| formula | space group | system | method | remark | result | experiment |
|---|---|---|---|---|---|---|
| In<sub>2</sub>Pt<sub>8</sub>Te | P4/mmm, no. 123 | biaxially strained by -4.5% in the (001) plane | MACE-MPA-0 (machine-learned potential) | - | ΔE vs. the undeformed cell 41.99 meV/atom; mean in-plane normal stress in the tension-positive convention -9.706 GPa | - |
| SnPtY | F-43m, no. 216 | - | PET-OMat-S (machine-learned potential) | - | bulk modulus B<sub>0</sub> 84 GPa | - |
| InAl2P3 | I-4m2 | - | PET-MAD-S 1.6+D3(BJ) (machine-learned potential) | - | bulk modulus B<sub>0</sub> 77 GPa | - |
| HgV2P4O14 | P-1 | - | GGA-PBE | - | average volume per atom 12.9 Å^3/atom | volume = 12.29 Å³/atom (diffraction) |
| ScAgO<sub>2</sub> | P3m1, no. 156 | - | MACE-MPA-0 (machine-learned potential) | - | average volume per atom 16.0 Å^3/atom | - |
| MnLiSeTe | Cm, no. 8 | +1.5% strain applied along the [100] axis | GGA-PBEsol | - | electronic density of states near the Fermi level (within about 0.4 eV) 0.256 states/eV per atom; largest on-site spin moment 3.884 Bohr magnetons; σ (uniaxial, tension positive) 0.594 GPa | - |
| rock-salt BaTe | Fm-3m | - | HSEsol | - | theoretical minimum vertical band gap 2.677 eV | - |
| YCs<sub>2</sub>AsSe | P-6m2, no. 187 | uniaxially strained by +2.4% along [11-20], zero transverse strain | PET-OMat-S (machine-learned potential) | doubtful: it relaxed to a cell whose proportions differ from the given one's by over 8% | ΔE vs. the undeformed cell 3.069 meV/atom; σ (uniaxial, tension positive) 0.794 GPa | - |
| monoclinic caustic soda | - | uniaxially strained by +3% along [010], zero transverse strain | GGA-PBEsol | - | ΔE vs. the undeformed cell 2.430 meV/atom; σ (uniaxial, tension positive) 2.467 GPa | - |
| AlInSb<sub>2</sub> | F-43m, no. 216 | - | GGA-PBEsol | - | directional harmonic mean hole mass ⟨1/m<sub>h</sub>*⟩⁻¹ 0.090 m0 | - |
| full-Heusler AlFe<sub>2</sub>V | - | biaxially strained by -1% in the (110) plane | SevenNet-l3i5 (machine-learned potential) | - | average volume per atom 11.5 Å^3/atom | - |
| Nb<sub>2</sub>Sn<sub>2</sub>Pb<sub>4</sub>O<sub>13</sub> | Imm2, no. 44 | - | DFT-LDA | - | CBM effective mass 0.35 m0 | - |
| Na<sub>6</sub>AsPSe<sub>8</sub> | P-4, no. 81 | biaxially strained by -1.5% in the (001) plane | GGA-PBEsol | - | lattice strain perpendicular to the (001) planes 1.374 % | - |
| Ti<sub>3</sub>Hf<sub>2</sub>SiCN<sub>3</sub> | Imm2, no. 44 | 1.5 GPa | GGA-PBEsol | - | longest C–neighbour distance in the first coordination sphere 2.256 Å; dilatation ΔV/V -1.005 % | - |
| CoCdCaAs<sub>2</sub> | I-4m2, no. 119 | - | GGA-PBE | - | electronic density of states near the Fermi level (within about 0.4 eV) 0.823 states/eV per atom; largest on-site spin moment 1.408 Bohr magnetons | - |
| collinsite (MgCa<sub>2</sub>H<sub>4</sub>P<sub>2</sub>O<sub>10</sub>) | - | - | r²SCAN | - | directional harmonic mean hole mass ⟨1/m<sub>h</sub>*⟩⁻¹ 2.977 m0 | - |
| Ag<sub>3</sub>Ni | Pm-3m, no. 221 | - | PET-OMat-S (machine-learned potential) | - | formation enthalpy 0.17 eV/atom | - |
| In<sub>4</sub>Se<sub>3</sub>S | P3m1, no. 156 | - | PBE+D3(BJ) | - | length of lattice vector a 4.000 Å; unit cell dimension c 16.42 Å; calculated density 5.314 g/cc; average distance from each atom to its closest neighbor 2.630 Å | - |
| Zn<sub>2</sub>NBr | - | 2D sheet | PET-OMat-S (machine-learned potential) | - | lowest zone-center optical phonon frequency (negative if imaginary) 68.57 cm-1 | - |
| AgCoY<sub>2</sub> | P4/mmm, no. 123 | constrained to the Ca<sub>2</sub>CoAg lattice | r²SCAN | - | theoretical band gap 0.00 eV | - |
| Nb<sub>2</sub>ZrHfS<sub>8</sub> | C2/m, no. 12 | - | PET-OMAD-S (machine-learned potential) | - | Hill-averaged shear modulus G<sub>H</sub> 29.35 GPa; isotropic Young's modulus in the Voigt–Reuss–Hill (VRH) scheme 73.25 GPa; Voigt-Reuss-Hill Poisson ratio ν<sub>VRH</sub> 0.248; polycrystalline longitudinal elastic wave velocity v<sub>l</sub> 4.237 km s⁻¹; polycrystalline transverse sound velocity 2.454 km s⁻¹; Debye temperature from elastic constants 297.7 K | - |
| TiSnPb<sub>2</sub>O<sub>6</sub> | Amm2, no. 38 | - | PW91 | doubtful | directional harmonic mean hole mass ⟨1/m<sub>h</sub>*⟩⁻¹ 0.704 m0 | - |
| Rh<sub>2</sub>Co | Fm-3m, no. 225 | - | GGA-PBEsol | - | formation enthalpy 0.52 eV/atom | - |
| Al<sub>2</sub>GaNP<sub>2</sub> | Imm2, no. 44 | - | GGA-PBE | - | directional harmonic mean hole mass ⟨1/m<sub>h</sub>*⟩⁻¹ 0.537 m0 | - |
| SnSSe | - | sheet | GGA-PBEsol | - | CBM depth below vacuum 5.71 eV | - |
| cubic Ir<sub>2</sub>CuS<sub>4</sub> | - | - | GGA-PBEsol | doubtful | electronic density of states near the Fermi level (within about 0.4 eV) 0.499 states/eV per atom | - |
| AlGa<sub>4</sub>N<sub>5</sub> | C2/m, no. 12 | - | MACE-MPA-0 (machine-learned potential) | without LO-TO splitting | top zone-centre optical mode 626 cm-1 | - |
| ScPb2SbO6 | P4/mmm | P4/mmm order with 67% unlike pairs | PBE0 | - | theoretical band gap 4.13 eV | - |
| diamond-cubic elemental silicon | - | 1.5 GPa | Tersoff (force field) | - | average volume per atom 19.7 Å^3/atom | Si (Fd-3m) at ambient pressure: volume = 20.02 Å³/atom (diffraction) |
| Ca<sub>2</sub>PbO<sub>4</sub> (dicalcium lead tetraoxide) | Pbam, no. 55 | - | HSE06@PBE | - | theoretical band gap 2.71 eV | band gap = 2.94 eV (orthorhombic, powder) |
| Zn<sub>2</sub>MgCd<sub>3</sub>O<sub>6</sub> | P31m, no. 157 | -1% strain applied along the [11-20] axis | r²SCAN | without LO-TO splitting | top zone-centre optical mode 561 cm-1 | - |
| BiCuO<sub>2</sub> | P4mm, no. 99 | - | PBE+D3(BJ) | - | bulk modulus B<sub>0</sub> 69 GPa | - |